Computed values

Within PET-OMAD-S (machine-learned potential), B4PAsSb2 (R3m) (remark: without LO-TO splitting) is found to have a maximum zone-center phonon frequency (no LO-TO splitting) of 752 1/cm.
Measurements on S (orthorhombic (rhombic), Fddd) find a highest zone-centre phonon of 473 cm⁻¹ (polycrystal, 300 K, Raman-active Ag internal mode, Raman scattering). S (C2/m) was studied in DFT (LDA) (remark: without LO-TO splitting), where its maximum zone-center phonon frequency (no LO-TO splitting) equals 730 1/cm.
Within DFT-r2SCAN, Li2RaGeSe4 (I-42m) ((001) plane strained biaxially by -0.8%) is found to have an average volume per atom of 27 Å³/atom.
Within r2SCAN-L, the tungsten vanadium carbide W3V2C5 (P-6m2) is found to have an enthalpy of formation of -0.2 eV atom⁻¹.
Experimentally, unstrained LaScO3 (Pnma) has a volume of 13.31 Å³/atom (diffraction). orthorhombic LaScO3 (Pnma) (+1.6% biaxial strain in the (001) plane) was studied in r2SCAN+SOC, where its average volume per atom equals 14 Å³/atom.
In the lab, MgH2 (rutile type, P42/mnm) shows a formation enthalpy of -74.5 kJ/mol (298 K). MgH2 (Fm-3m) was studied in DFT-HSE06 (remark: doubtful: it includes the strain energy of another functional's geometry), where its enthalpy of formation equals -0.1 eV atom⁻¹.
In5P2Sb3 (Imm2) was studied in r2SCAN+D4 (remark: doubtful: the gap is so narrow that the bands may be crossed or inverted), where its calculated lowest direct bandgap equals 0.102 eV.
the potassium sodium magnesium arsenide KNaMg2As2 (P4mm) was studied in PBE0, where its lowest q = 0 optical phonon frequency ν_opt (minus sign if imaginary) equals 84.70 1/cm.
Within DFT-PBEsol, ZnCd3As4O14 (C2) is found to have a transverse wave speed cT in a polycrystalline solid of 2.420 km s⁻¹ and a ΘD (elastic) of 343.6 K.
Within DFT (LDA), ScGa2AlN4 (P3m1) (-4.5% biaxial strain in the (0001) plane) is found to have a strain energy of 59.88 meV per atom and a ⟨σ∥⟩ (tension positive) of -19.55 GPa.
Within Stillinger-Weber (force field), the cadmium mercury telluride CdHgTe2 (Pmn2_1) is found to have an average volume per atom of 37 Å³/atom.
Within MGGAC, LaGaO2S (P4mm) (remark: doubtful) is found to have a mh* (harmonic average over directions) of 0.827 m_0.
TaNbCN (P-6m2) was studied in SevenNet-0 (machine-learned potential), where its bulk modulus K equals 279 GPa.
Cs3TaS2Po2 (Fmm2) was studied in DFT-r2SCAN (remark: doubtful), where its mh* (harmonic average over directions) equals 1.147 m_0.
CdSiPBi (I2_12_12_1) (uniaxially strained by +2.4% along [010]) was studied in DFT-r2SCAN, where its calculated band gap equals 0.0 eV.
Within DFT-PBEsol, CaFe2Al3 (P4/mmm) (+2.25% shear strain between [110] and [001]) (remark: doubtful: it relaxed to a cell whose proportions differ from the given one's by over 8%; without LO-TO splitting) is found to have a maximum zone-center phonon frequency (no LO-TO splitting) of 341 1/cm.